Simulation summary

In experiments on AuMg (Pm-3m) at ambient pressure, the volume is 17.48 Å³/atom (diffraction). Within EAM (force field), B2 AuMg (P = 15 GPa) is found to have a cell volume per atom of 17.0 Å^3/atom.
PbSn4S3Te2 (space group R3m) was studied in PET-OMat-S (machine-learned potential), where its cell volume per atom equals 28.4 Å^3/atom.
ordered InSb0.5As0.5 (space group P-4m2) was studied in DFT-LDA, where its cell volume per atom equals 30.3 Å^3/atom.
HfZr3O8 (space group C222) (+3% biaxial strain in the (100) plane) was studied in DFT (PBE), where its cell volume per atom equals 14.8 Å^3/atom.
Within PET-OMat-S (machine-learned potential), In2Cu2CoNi (space group P-6m2) is found to have a cell volume per atom of 14.6 Å^3/atom.
Zr4C3N (space group R-3m) (ε_biax = -2.25% in the (0001) plane) was studied in vdW-DF2, where its cell volume per atom equals 13.2 Å^3/atom.
ordered Sn0.125Si0.375Ge0.5 (space group Cm) (ε_biax = -0.8% in the (001) plane) was studied in PET-MAD-S 1.6 (machine-learned potential), where its cell volume per atom equals 22.8 Å^3/atom.
AlBN2 (space group C2/m) was studied in rev-vdW-DF2, where its cell volume per atom equals 10.9 Å^3/atom.
Within r2SCAN meta-GGA, Ga2InScO6 (space group R3) (ε_biax = +0.75% in the (0001) plane) is found to have a cell volume per atom of 11.0 Å^3/atom.
Measurements on unstrained MgO (Fm-3m) find a volume of 9.31 Å³/atom (296 K, diffraction). B1 magnesium oxide (-1.6% strain applied along the [111] axis) was studied in PET-OMat-S (machine-learned potential), where its cell volume per atom equals 9.5 Å^3/atom.
ordered In0.5Ga0.5Sb (space group Cm) was studied in DFT (PBEsol), where its cell volume per atom equals 31.5 Å^3/atom.
TiHfPbCaO6 (space group Pm) was studied in r2SCAN meta-GGA (remark: doubtful: the cell's symmetry or starting geometry may have kept it from a lower structure), where its cell volume per atom equals 13.1 Å^3/atom.
Within r2SCAN meta-GGA, LaPb2TaO6 (space group C2/m) (+2.4% biaxial strain in the (001) plane) is found to have a cell volume per atom of 15.7 Å^3/atom.
rhenium hexachloride (ReCl6) (space group R-3) (-1% strain applied along the [0001] axis) was studied in rev-vdW-DF2, where its cell volume per atom equals 23.4 Å^3/atom.
ordered W0.5Mo0.5O3 (space group P4212) was studied in r2SCAN meta-GGA, where its cell volume per atom equals 13.6 Å^3/atom.
Within DFT (PBEsol), NiPdFe2 (space group P4/mmm) is found to have a cell volume per atom of 12.0 Å^3/atom.